[PBE+U] Au3VO4 [C2/c]: magnetic moment per atom = 0.0 μB/atom
[PW91] GeCrTe3, free-standing 2D crystal: magnetic moment per atom = 0.6 μB/atom
[revPBE] Fe3PdPt3Ni5 [Pmmm]: magnetic moment per atom = 1.1 μB/atom
[DFT-LDA] SmRh2InBi [I4mm]: magnetic moment per atom = 1.2 μB/atom
[DFT-LDA] C14 TiFe2: magnetic moment per atom = 0.4 μB/atom
[DFT (PBE)] VSeTe, sheet, +3% uniaxial strain in its plane, at right angles to a shortest lattice vector: magnetic moment per atom = 0.3 μB/atom
[optB88-vdW] Cr2OSeBr2 [Pmm2]: magnetic moment per atom = 1.0 μB/atom
[DFT (PBEsol)] HfTiV2O8 [C222], in the HfTiZr2O8 lattice: magnetic moment per atom = 0.2 μB/atom
[DFT (PBE)] Mn3Ni9Ga4 [P4/mmm], -1.6% biaxial strain in the (001) plane: magnetic moment per atom = 0.8 μB/atom
[HSE06 hybrid DFT] HfMoZrWO8 [P2]: magnetic moment per atom = 0.2 μB/atom
[LDA (VWN)] Mn3AlC [Pm-3m], FM: magnetic moment per atom = 0.7 μB/atom [lab value: Mn3AlC (Pm-3m): net moment = 0.72 μB/atom (extrapolated to 0 K, from the saturation magnetisation, on an induction-melted alloy)]
[r2SCAN meta-GGA] Na2CoTi3O8 [R3]: magnetic moment per atom = 0.0 μB/atom